Calculated properties

GW (G0W0@HSE06) predicts that rhombohedral CB4Cl6O (R3m) has a computed minimum vertical band gap of 7.431 eV. GGA-PBEsol gives tetragonal germanium(IV) sulfide (GeS2) (I-42d) (-1.5% uniaxial strain along [001]) a computed minimum vertical band gap of 2.561 eV. DD-RSH-CAM predicts that monoclinic SrGaTaO5 (C2/c) has a computed minimum vertical band gap of 6.614 eV. r2SCAN+D4 predicts that monoclinic Si2HCl5 (P21/c) (+3.6% uniaxial strain along [001]) has a computed minimum vertical band gap of 5.434 eV. LDA+U predicts that tetragonal Pb2Cu2ZnO2S2 (I4/mmm) has a computed minimum vertical band gap of 1.420 eV. r²SCAN predicts that Pb2ScBiO6 (R-3) (+0.75% uniaxial strain along [0001]) has a computed minimum vertical band gap of 1.814 eV. HSEsol predicts that trigonal indium selenobromide (InSeBr) (P3m1) has a computed minimum vertical band gap of 2.451 eV and a median energy of optical transitions of 6.226 eV. r²SCAN gives orthorhombic Si5Ge2Sn3 (Imm2) (remark: doubtful: the gap is so narrow that the bands may be crossed or inverted) a computed minimum vertical band gap of 0.125 eV. GGA-PBEsol gives orthorhombic ThTlLiSe3 (Cmcm) a computed minimum vertical band gap of 2.043 eV. rev-vdW-DF2 gives rhombohedral Sr2In3GaO8 (R-3m) a computed minimum vertical band gap of 1.815 eV. HSE06@PBE gives defect pyrochlore potassium tantalum oxide a computed minimum vertical band gap of 5.156 eV. When KTaO3 (Pm-3m) is measured, the smallest direct gap is 4.35 eV (single crystal, spectroscopic ellipsometry). MN15-L gives monoclinic Cd2TaN3 (C2/m) a computed minimum vertical band gap of 1.628 eV. TPSSh predicts that MgCd3S2Se2 (R3m) (+3% biaxial strain in the (0001) plane, other dimensions held) has a computed minimum vertical band gap of 1.166 eV. mTASK predicts that Mg2GeO4 (C2/m) has a computed minimum vertical band gap of 5.316 eV. Experimentally, Mg2GeO4 (spinel, Fd-3m) has an optical gap of 5.1 eV (film, spectroscopic ellipsometry). HISS gives C5H5NTe3 (P-1) (+1.2% biaxial strain in the (001) plane) a computed minimum vertical band gap of 1.185 eV. GGA-PBEsol predicts that rhombohedral perovskite potassium niobium oxide (-4.5% biaxial strain in the (11-20) plane) has a computed minimum vertical band gap of 2.871 eV. SCAN gives YScN2 (C2) (+2% biaxial strain in the (010) plane) a computed minimum vertical band gap of 1.044 eV. evGW0@r2SCAN gives monoclinic ZrPtS4 (P2/m) (-1% uniaxial strain along [001]) a computed minimum vertical band gap of 1.954 eV. r2SCAN+D3(BJ) gives monoclinic C6H6IP (P21/m) a computed minimum vertical band gap of 3.074 eV. revTPSS gives AlB4N3P2 (R3m) a computed minimum vertical band gap of 1.200 eV. v2-sregTM gives alpha-trisilicon tetranitride a computed minimum vertical band gap of 4.958 eV. Experiment gives it an optical gap of 5.6 eV (powder, diffuse reflectance edge). PBEsol+D3(BJ) predicts that rhombohedral CdBi2S4 (R-3m) (-0.75% uniaxial strain along [1-100]) has a computed minimum vertical band gap of 0.533 eV. evGW0@r2SCAN gives rhombohedral KInI3 (R3) a computed minimum vertical band gap of 2.687 eV. HSE gives rhombohedral Fr3K2AgSbP (R3m) a computed minimum vertical band gap of 1.591 eV.